Ni5SbSe2 in I4/mmm, tetragonal by r²SCAN+rVV10 => B0 58 GPa
CuCd2GaS4 in I-42m by hybrid DFT (HSE06) => magnetization M 0.00 μB/atom
α-manganese molybdate(110) slab, on: anion by r²SCAN+U => H adsorption energy at an anion site 0.21 eV
Ag2CdGeSe4(010) slab in Pc, monoclinic by RPBE (remark: relaxed again to a volume 10% larger than its try's) => RPBE ΔE_ads(*H) 0.85 eV
H3K2O8PSe(001) slab in Pc, monoclinic by DFT (r2SCAN) => surface energy σ 0.27 J/m2
AlCo2Si2 in P-3m1, trigonal, sulfur at an interstitial site by DFT (r2SCAN) (remark: with the framework broken) => Eb of one added S atom -2.25 eV
full-Heusler AuBiSr2 by DFT (r2SCAN) => magnetization M 0.00 μB/atom
AcHf2N3 in P-3m1, (01-12) surface by DFT (r2SCAN) => workfunction 2.42 eV
Cl4Cs6O in R-3c, rhombohedral by r²SCAN+rVV10 => B0 16 GPa
Ga(IO3)3 (gallium iodate) in P63, hexagonal by r²SCAN+rVV10 => volume 14.2 Å³/atom; vs lab value: volume = 14.56 Å³/atom (290 K, diffraction)
Hf24MnSi15 in Imm2, (110) surface by DFT (r2SCAN) => surface energy σ 2.20 J/m2
BaNiO6Te in P312, trigonal by r²SCAN+U => density ρ 5.40 g/cm3, formation energy with respect to competing phases 14 meV per atom